First-principles data

Compound & Symmetry & System & Theory & Remark & Volume [Å³/atom] & observed \\
\hline
HfMoCN & P3m1 & - & r2SCAN & - & 11.6 & - \\
monoclinic TiMo2NiGe8 & Pm & -2% biaxial strain in the (010) plane & SevenNet-l3i5 (machine-learned potential) & - & 16.2 & - \\
NiAl2 & Immm & -1.6% biaxial strain in the (001) plane & r2SCAN & - & 12.9 & - \\
L11 NiCu & - & - & PBE & - & 11.4 & - \\
orthorhombic ZrWNi & Imma & spins alternating (110) planes & PBE & - & 16.5 & - \\
hexagonal WSeTe & P63mc & -0.75% biaxial strain in the (0001) plane & LDA & - & 21.6 & - \\
rhombohedral SrSn2As2 & R-3m & - & PBEsol & - & 27.1 & volume 27.27 Å³/atom (diffraction) \\
monoclinic Pb2Bi2Te5 & Cm & - & SevenNet-l3i5 (machine-learned potential) & - & 37.5 & - \\
rhombohedral Hf2Zr3N5 & R-3m & -1.5% biaxial strain in the (0001) plane & PET-MAD-S 1.6 (machine-learned potential) & - & 11.8 & - \\
monoclinic Mn4GaAlC4 & C2/m & - & PBE & not the ground state & 10.5 & - \\
Ni2Au2In3Sn3 & P3m1 & - & SevenNet-l3i5 (machine-learned potential) & - & 21.7 & - \\
antiperovskite Ca3PbO & Pm-3m & at 3 GPa & PBE & - & 22.0 & Ca3PbO (Pm-3m) at ambient pressure: volume 22.77 Å³/atom (diffraction) \\